DFT results

Al3PAsSb (P3m1, trigonal) by PBE+D3 => transverse sound velocity v_t of the polycrystalline aggregate 3.294 km s⁻¹, Debye temperature derived from elastic moduli 376.1 K
ZrCu2Al intermetallic (Fm-3m, cubic), in the ZrCu2Cd lattice by DFT-LDA => calculated bandgap 0.00 eV
Gd2O3 (gadolinium oxide) (P-4m2, tetragonal) by rigid-ion Morse (force field) => mean atomic volume 17.7 Å3/atom; vs measured: Gd2O3 (Ia-3): volume = 15.70 Å³/atom (diffraction)
ordered AlTe0.5Se0.25S0.25 (P3m1, trigonal), at a pressure of 1 GPa by GW (G₀W₀@PBE) => calculated lowest direct bandgap 2.040 eV
ordered Cd0.5Zn0.5S0.5Se0.5 (Pmm2, orthorhombic), +3.6% strain along the [010] axis, no transverse cell relaxation by r2SCAN meta-GGA => electron effective mass 0.14 m_0
HfZrSe2Te2 (P2/m) by GGA-PBEsol => mean atomic volume 26.8 Å3/atom
ZrTa2Si3 (zirconium tantalum silicide) (P-3m1, trigonal) by MACE-MPA-0 (machine-learned potential) => formation energy per atom -0.32 eV atom⁻¹
monoclinic Na2CO3, -1% isotropic strain within the (010) plane by GGA-PBEsol => electron effective mass 0.62 m_0
AgNbO3 (silver niobium oxide) (Fd-3m, cubic) by HSE06 hybrid DFT => calculated bandgap 2.41 eV; vs measured: AgNbO3 (phase not stated): band gap = 2.86 eV
SnC (tin carbide) (P6_3/mmc, hexagonal) by PBE+D3(BJ) => mean atomic volume 22.4 Å3/atom
TiPtSi (Pnma) by LAK (remark: doubtful: it includes the strain energy of another functional's geometry) => formation energy per atom -1.02 eV atom⁻¹
Cs2PbO3 (cesium lead oxide) (Cmc2_1, orthorhombic), at a pressure of 1 GPa by PBEsol+D3 (remark: doubtful) => harmonic average of the effective mass of holes over crystal directions 2.616 m_0
HfNiSi2 (hafnium nickel silicide) (Pmn2_1, orthorhombic), +2.25% (001) biaxial strain, out-of-plane dimension fixed by r2SCAN meta-GGA => density of states within about 0.2 eV of the Fermi energy 0.280 states/eV per atom
InF3 (indium fluoride) (R-3c, rhombohedral), at a pressure of 10 GPa by PET-MAD-S 1.6 (machine-learned potential) => mean atomic volume 12.2 Å3/atom; vs measured: InF3 (R-3c) at ambient pressure: volume = 15.19 Å³/atom (diffraction)
Cu2O (Pn-3m) by GGA-PBEsol => arithmetic mean of the Voigt and Reuss shear moduli 5.67 GPa, E_Hill 16.76 GPa, elastic constant C11 139.9 GPa, elastic constant C12 125.0 GPa, elastic constant C44 4.71 GPa; vs measured: shear modulus = 10.35 GPa (cuprite), Young's modulus = 30.1 GPa, C11 = 116.5 GPa (pulse-echo), C12 = 105 GPa, C44 = 12.14 GPa (293 K, ultrasonic pulse echo)
InAgSe (indium silver selenide) (P4/mmm, tetragonal) by optB86b-vdW (remark: doubtful: it includes the strain energy of another functional's geometry) => formation energy per atom 0.10 eV atom⁻¹
cubic perovskite KCdF3 by HSE06 hybrid DFT => calculated bandgap 5.10 eV
Nb8VRu4Sn intermetallic (I4/mcm, tetragonal) by GGA-PBE => maximum site-projected spin moment 0.000 Bohr magnetons
Mg2SnGeO6 (R3) by GGA-PBE => electron effective mass 0.30 m_0
Mg4ZrN4 (magnesium zirconium nitride) (P-43m, cubic) by GGA-PBE => formation energy per atom -0.64 eV atom⁻¹
Sr4Fe4O11 (strontium iron oxide) (Cmmm, orthorhombic) by r2SCAN meta-GGA => longest Sr–neighbour distance in the first coordination sphere 2.959 Å
epsilon-FeSi-type NiSi by PET-MAD-S 1.6 (machine-learned potential) (remark: without LO-TO splitting) => highest Γ-point phonon frequency 384 cm-1; vs measured: NiSi (Pnma): highest zone-centre phonon = 398 cm⁻¹ (film, Raman scattering at room temperature)
AlB5N4P2 (Amm2, orthorhombic), at a pressure of 4.5 GPa by HSE06@PBE => calculated lowest direct bandgap 1.159 eV
WTi3O8 (tungsten titanium oxide) (C2/m, monoclinic), +2.25% (010) biaxial strain, out-of-plane dimension fixed by DFT-LDA => total magnetic moment per atom 0.00 μB per atom
Zr4MoC5 (zirconium molybdenum carbide) (R-3m, rhombohedral), +2.4% strain along the [0001] axis, no transverse cell relaxation by GGA-PBEsol => calculated bandgap 0.00 eV
ordered MoSe0.5Te1.5 (P3m1, trigonal) by rev-vdW-DF2 => elastic constant C33 46.44 GPa, elastic constant C44 15.32 GPa, polycrystalline Poisson's ratio ν (Hill average) 0.223
ScFeCl6 (scandium iron chloride), atomically thin sheet by GGA-PBEsol => total magnetic moment per atom 0.62 μB per atom
hexagonal CdS by DFT-LDA => elastic constant C44 15.61 GPa, polycrystalline Poisson's ratio ν (Hill average) 0.376, longitudinal acoustic velocity (polycrystalline average) 4.268 km s⁻¹, transverse sound velocity v_t of the polycrystalline aggregate 1.900 km s⁻¹, Debye temperature derived from elastic moduli 221.3 K; vs measured: C44 = 14.7 GPa (hexagonal, single crystal, 293 K, ultrasonic), Poisson's ratio = 0.38, longitudinal speed of sound = 4.47 km/s, transverse speed of sound = 1800 m/s (hexagonal, class 6mm, piezoelectrically stiffened shear mode v4D), Debye temperature = 219 K (wurtzite, 0 K)
CuAl3 intermetallic (Pm-3m, cubic) by WC => density of states within about 0.2 eV of the Fermi energy 0.349 states/eV per atom, mean Fermi velocity ⟨v_F⟩ 12.90 10⁵ m/s
Rb3Ge3Br2ClI6 (Cm, monoclinic), +0.75% isotropic strain within the (001) plane by GGA-PBEsol => harmonic average of the effective mass of holes over crystal directions 0.068 m_0, strain energy 0.246 meV atom⁻¹, mean in-plane normal stress in the tension-positive convention 0.169 GPa
Fe3Co5 intermetallic (Pmm2, orthorhombic), +1.6% isotropic strain within the (010) plane by PET-OMat-S (machine-learned potential) => mean atomic volume 10.7 Å3/atom
antiperovskite Ti3InN, +1.5% uniaxial deformation along [110] by vdW-DF-cx => lowest zone-center optical phonon frequency (negative if imaginary) 153.2 cm-1